First-principles data

With r2SCAN, we obtain for Ba2YCu3O8 in P4/mmm (-3% biaxial strain in the (001) plane, other dimensions held) (remark: doubtful) a mean density of states in a window of roughly ±0.4 eV centred on EF of 0.375 states/eV per atom.

With LDA, we obtain for ordered InP₀.₅As₀.₅ in P4̄m2 a B0 of 65 GPa.

Calculations on InAl₂N₃ in Cc (+0.75% isotropic strain within the (010) plane) with PET-MAD-S 1.6 (machine-learned potential) yield a V/N of 12.0 A^3/atom.

With PBEsol, we obtain for ThPd4Al8 in I4/mmm (on the lattice of ThCu4Al8) a C33 of 362.7 GPa, a C44 of 70.06 GPa, a Voigt-Reuss-Hill Poisson ratio ν_VRH of 0.286, a longitudinal wave speed cL in a polycrystal of 6.293 km/s, a vt (polycrystal) of 3.445 km/s and a Debye temperature ΘD from the average sound velocity of 460.4 K.

Calculations on galena (lead(II) sulfide) with PBEsol yield a theoretical Eg^dir of 0.204 eV. As measured, it has a smallest direct gap of 0.41 eV (rocksalt, 300 K, direct).

Calculations on PdNi₃Al₄ in P4/mmm with r2SCAN yield a mass density of 6.560 g/cc, an average nearest-neighbor distance of 2.504 Å, a cell parameter a of 2.886 Å, a lattice parameter c of 11.87 Å and an average distance from the Pd site to its 14 nearest neighbors of 2.774 Å.

Calculations on hexagonal perovskite rubidium nickel chloride (+1% axial strain in the [0001] direction) with PET-OMat-S+D3(BJ) (machine-learned potential) yield an E_strain of 0.408 meV per atom and a uniaxial stress (+ tensile, − compressive) of 0.541 GPa.

Calculations on WTiSi₂ in Pmc2₁ (-0.75% axial strain in the [010] direction) with PET-OMat-S (machine-learned potential) yield an E_strain of 0.972 meV per atom and a uniaxial stress (+ tensile, − compressive) of -2.775 GPa.

Calculations on CdMgCl4 in I-4 with MACE-MPA-0 (machine-learned potential) (remark: doubtful: it relaxed to a cell whose proportions differ from the given one's by over 8%) yield a lowest optical phonon frequency at Γ (imaginary shown as negative) of 46.05 cm^-1.

Calculations on ScGaAl2N4 in Pm with MACE-MPA-0 (machine-learned potential) yield a V/N of 11.8 A^3/atom.

Calculations on NiAs-type molybdenum mononitride in P6₃/mmc (-1.2% axial strain in the [0001] direction) with PBE yield a V/N of 10.0 A^3/atom. Experiment gives unstrained MoN (P63mc) a volume of 10.01 Å³/atom (diffraction).

Calculations on Hf₃Si₃N₈ in Pm with PBE yield a formation enthalpy of -1.15 eV per atom.

Calculations on Sn₂PtS₄Se₂ in P3m1 (P = 4 GPa) with PBE+D3(BJ) yield a (V − V0)/V0 of -8.435 %.

With PBE, we obtain for silver indium oxide (AgInO₂) in P4/mmm (remark: doubtful) a lattice parameter c of 4.924 Å.

With GW (G0W0 from PBE), we obtain for ordered In₀.₅Al₀.₅N in P3m1 (P = 6 GPa) a theoretical band gap Eg of 1.88 eV. Experimentally, In0.5Al0.5N (alloy, wurtzite, P63mc) has an optical gap of 2.56 eV (film, sputtered on sapphire, degenerate n-type 10^20-10^21 cm-3, Burstein-Moss shifted).

Calculations on sylvanite (AuAgTe₄) (-0.75% axial strain in the [010] direction) with PET-OMAD-S+D3(BJ) (machine-learned potential) (remark: doubtful: it relaxed to a cell whose proportions differ from the given one's by over 8%) yield a V/N of 24.3 A^3/atom. Experimentally, unstrained AuAgTe4 (P2/c) has a volume of 27.76 Å³/atom (diffraction).

Calculations on Mg₅HgS₆ in P3m1 with r2SCAN yield an average electron effective mass of 0.30 m0.

Calculations on CdMgSTe in R3m (+3% isotropic strain within the (101̄0) plane) with PBE yield a theoretical band gap Eg of 0.45 eV.

With PET-MAD-S 1.6+D3(BJ) (machine-learned potential), we obtain for Hg₂OI in C2/c (-0.8% axial strain in the [100] direction) a V/N of 25.4 A^3/atom. In experiments on unstrained Hg2OI (C2/c), the volume is 25.21 Å³/atom (diffraction).

With PBE, we obtain for TiSi₂O₆ in C2 a V/N of 15.4 A^3/atom.

Calculations on Mg2CdZnO4 in P4/mmm (P4mm order with 57% unlike pairs) with PBE0@PBE yield a theoretical band gap Eg of 2.94 eV.

With PBE, we obtain for Re₂MoO₉ in P4/mmm (+1.2% isotropic strain within the (001) plane) a direction-averaged in-plane stress σip (positive for tension) of 7.092 GPa.

Calculations on LaSi₂TaO₈ in I4̄m2 (P = 7.5 GPa) with r2SCAN yield a theoretical Eg^dir of 3.651 eV.

With PBE+D3(BJ), we obtain for ordered PbBr₀.₅I₁.₅ in P3m1 an average electron effective mass of 0.40 m0.

Calculations on Pb₂SnHfO₆ in P4mm with SevenNet-l3i5 (machine-learned potential) yield a formation enthalpy of -1.98 eV per atom.

With MACE-MPA-0 (machine-learned potential), we obtain for V₂WTi₂C₅ in R3̄m (remark: without LO-TO splitting) a maximum zone-center phonon frequency (no LO-TO splitting) of 677 cm^-1.

Calculations on Si3N4 in I-43d (on the lattice of Ge3N4) with PBE0@PBE yield a theoretical Eg^dir of 4.714 eV. Experimentally, unstrained Si3N4 (cubic spinel, Fd-3m) has a band gap of 4.8 eV (powder, soft X-ray absorption and emission spectroscopy).

With PBEsol, we obtain for ScGa₂AlO₆ in R3 (-1.2% axial strain in the [0001] direction) an average transverse strain of 0.268 %.

Calculations on ordered Cd₀.₅Zn₀.₅S in P3m1 (uniaxially strained by -3.6% along [11̄00], zero transverse strain) with Stillinger-Weber (force field) yield an E_strain of 12.19 meV per atom and a uniaxial stress (+ tensile, − compressive) of -4.750 GPa.

With vdW-DF-cx, we obtain for ScAl₃O₆ in Cm a theoretical band gap Eg of 4.13 eV.

With LDA, we obtain for In₂GaTe₃ in P3̄m1 (remark: doubtful) a mean density of states in a window of roughly ±0.2 eV centred on EF of 0.384 states/eV per atom.

Calculations on PbSnCS in P3m1 with rev-vdW-DF2 yield a N(EF) of 0.068 states/eV per atom.